First-principles data

[r2SCAN] MgPd₅Al₄ (P4/mmm): volume = 14.6 Å³/atom
[HSE06+D3(BJ)] C₁₂H₁₂Br₂Cl₂AuN₂ (P1̄), [100] axis strained uniaxially by +1.2%: volume = 12.4 Å³/atom
[PBEsol] MnCr₃Co (I4mm): volume = 11.0 Å³/atom
[PET-OMat-S (machine-learned potential)] La2Cr2CSi2 (I4/mmm), at 6 GPa: volume = 17.1 Å³/atom
[SevenNet-0 (machine-learned potential)] MgCrFe₂B₄ (Pmmm): volume = 8.8 Å³/atom
[MACE-MPA-0 (machine-learned potential)] FeRh6Pd (Pmm2) (remark: not the ground state): volume = 14.1 Å³/atom
[PBEsol] La₄RhAg₂In (R3̄m): volume = 25.8 Å³/atom
[r2SCAN] FeSi2 (I4/mmm): volume = 12.0 Å³/atom [experimental value: FeSi2 (P4/mmm): volume = 12.47 Å³/atom (diffraction)]
[SevenNet-l3i5 (machine-learned potential)] ScNbO₄ (Cmmm): volume = 12.3 Å³/atom
[GAM] MoNi3 (P63/mmc): volume = 11.9 Å³/atom [experimental value: MoNi3 (Pmmn): volume = 11.90 Å³/atom (diffraction)]
[r2SCAN] In₂Al₃N₃P₂ (R3m): volume = 16.0 Å³/atom
[HSE06] HfSn2SiO8 (Pmm2): volume = 11.1 Å³/atom
[PET-OMat-S (machine-learned potential)] GeSi₁₃ (Cm): volume = 20.6 Å³/atom
[PET-OMat-S (machine-learned potential)] MnCoB2 (Pmc21), at 6 GPa: volume = 7.9 Å³/atom
[PBEsol] In3Al2N4Sb (R3m): volume = 16.4 Å³/atom
[PBEsol] Sr₄As₂ClBr (P1̄): volume = 30.6 Å³/atom
[HSE06] LuCoGe₃ (I4mm): volume = 17.0 Å³/atom
[MACE-MPA-0 (machine-learned potential)] IrIn2 (Fddd), -1.5% uniaxial strain along [100]: volume = 20.4 Å³/atom
[GAM] LiSeAsS (Cm), +1% (100) biaxial strain: volume = 23.5 Å³/atom
[r2SCAN-L] coloradoite (HgTe), -3% (110) biaxial strain: volume = 35.4 Å³/atom [experimental value: unstrained HgTe (F-43m): volume = 34.01 Å³/atom (diffraction)]
[r2SCAN] TaNb2Mo3 (I4/mmm), I4/mmm order with 56% unlike pairs: volume = 16.7 Å³/atom
[HSE06] Ca₄Zr₃O₁₀ (I4/mmm), P = 2 GPa: volume = 13.9 Å³/atom
[mBEEF] Sr2MgH6 (P-3m1): volume = 12.6 Å³/atom
[HSE06] NaScAs₂O₇ (C2), +1% (001) biaxial strain: volume = 13.3 Å³/atom